{"compound": "AsSY2", "space_group": "R-3m, rhombohedral", "method": "r2SCAN+rVV10", "shear modulus [GPa]": 60, "Young's modulus [GPa]": 148}
{"compound": "sodium oxalate", "space_group": "P21/c, monoclinic", "method": "r2SCAN+rVV10", "volume [Å³/atom]": 11.4, "experiment": "volume 11.92 Å³/atom (295 K, diffraction)"}
{"compound": "FeB2O4", "space_group": "P21/c", "method": "DFT-r2SCAN", "formation energy [eV/atom]": -2.17}
{"compound": "F6NpRb2", "space_group": "Cmcm, orthorhombic", "method": "DFT-r2SCAN", "magnetic moment [μB/atom]": 0.00}
{"compound": "AgAlSe4Zn2", "space_group": "I-42m, tetragonal", "method": "a fit to the RPA's screening (on r2SCAN's bands)", "inverse range of the screening [Å⁻¹]": 1.21}
{"compound": "O7Sc2V2", "space_group": "C2/m, monoclinic", "method": "r2SCAN+U", "formation energy [eV/atom]": -3.13}
{"compound": "GeO6TeZn", "space_group": "P312, trigonal", "method": "a hybrid's calculation of manganese's light (HSE06 ΔSCF on r2SCAN+U's structure, scaled to measurement)", "energy of Mn²⁺'s emission [eV]": 2.096}
{"compound": "LiPd6Te", "space_group": "I4/mmm", "method": "DFT-r2SCAN", "surface energy of the lowest termination of the easiest face [J/m²]": 0.40}
{"compound": "Nb5W3", "space_group": "R-3m, rhombohedral", "method": "DFT-r2SCAN", "magnetic moment [μB/atom]": 0.00}
{"compound": "ordered Mg0.75Zn0.25Te", "space_group": "I-42m, tetragonal", "method": "DFT-HSE06", "calculated least direct gap [eV]": 2.92, "calculated band gap with spin-orbit coupling [eV]": 2.63, "density [g/cm³]": 4.13, "energy above competing phases [meV/atom]": 10}
{"compound": "Ge2MnSe4", "space_group": "Pnma, orthorhombic", "method": "DFT-r2SCAN", "calculated band gap [eV]": 0.89}
{"compound": "Sc23InAl40O96", "space_group": "C222", "method": "DFT-r2SCAN", "volume [Å³/atom]": 9.9}
{"compound": "CdPr2Si2(110) surface", "space_group": "P4/mbm, tetragonal", "method": "DFT-r2SCAN", "surface energy [J/m2]": 1.13}
{"compound": "Ag2Al7BGa2S16", "space_group": "C2, monoclinic", "method": "DD-r2SCANH with spin-orbit coupling", "calculated band gap [eV]": 3.37}
{"compound": "BaCl6Cs4", "space_group": "R-3c, rhombohedral", "method": "DFT-HSE06", "calculated band gap [eV]": 6.26}
{"compound": "AsCuK2Se4(011) surface", "space_group": "Fddd, orthorhombic", "method": "DFT-r2SCAN", "ionization potential [eV]": 3.77}
{"compound": "BiCdSb", "space_group": "C2/m, monoclinic", "method": "r2SCAN+rVV10", "magnetic moment [μB/atom]": 0.00}
{"compound": "Al5Sb3Te3", "space_group": "Pmm2, orthorhombic", "method": "r2SCAN+rVV10", "bulk modulus [GPa]": 41}
{"compound": "InRh3Se2Sn", "space_group": "R-3m, rhombohedral", "method": "r2SCAN+rVV10", "density [g/cm³]": 8.98, "energy above competing phases [meV/atom]": 34, "cohesive energy [eV/atom]": 4.64, "states at Fermi level [per eV per atom]": 0.20}
{"compound": "Na2O5Os", "space_group": "Cc, monoclinic", "method": "DFT-r2SCAN", "calculated least direct gap [eV]": 1.91, "calculated band gap with spin-orbit coupling [eV]": 1.79}
{"compound": "CaCd8Mg15Se16Te8", "space_group": "P1, triclinic", "method": "HSEsol", "magnetic moment [μB/atom]": 0.00}
{"compound": "alpha-SrSiO3", "space_group": "C2/c", "system": "neutral O vacancy, O-rich", "method": "DFT-r2SCAN", "formation energy [eV]": 5.84}
{"compound": "C8Nb6Zr3(2-1-12) surface", "space_group": "P-31m, trigonal", "system": "slab: large", "method": "DFT-r2SCAN", "adsorption energy of CO by r2SCAN [eV]": -2.107}
{"compound": "SeTe7V3W", "space_group": "R3m, rhombohedral", "method": "r2SCAN+rVV10", "remark": "the magnetic order is undecided", "magnetic moment [μB/atom]": 0.08}
{"compound": "Ag8Cd3Ge4Se4Te12Zr(010) surface", "space_group": "Cm, monoclinic", "method": "r2SCAN+rVV10", "surface energy [J/m2]": 0.34}
{"compound": "Ca8Mn3N8(11-1) surface", "space_group": "C2/m, monoclinic", "method": "DFT-r2SCAN", "work function [eV]": 2.12}
{"compound": "PbSe4Tm2", "space_group": "Pnma, orthorhombic", "method": "DFT-HSE06", "remark": "4f levels left out", "calculated band gap [eV]": 2.63}
{"compound": "Ag16Be7MgSi8Te32", "space_group": "I-4, tetragonal", "method": "HSEsol", "volume [Å³/atom]": 27.5}
{"compound": "ordered Cd0.875Zn0.125Te", "space_group": "F-43m, cubic", "system": "K-for-Cd substitution (K_{Cd})", "method": "the study of a defect (r2SCAN+rVV10, along one configuration coordinate)", "width of the defect's emission band at half its height, at 300 K [eV]": 0.25, "defect's Huang-Rhys factor": 16.4}
{"compound": "HfLu7O32W8", "space_group": "P1, triclinic", "method": "r2SCAN+U", "volume [Å³/atom]": 11.7}
{"compound": "CdPd", "space_group": "Pm-3m, cubic", "method": "DFT-r2SCAN", "formation energy [eV/atom]": -0.45}
{"compound": "CuGaOS", "space_group": "P21/c, monoclinic", "method": "DFT-HSE06", "volume [Å³/atom]": 17.2}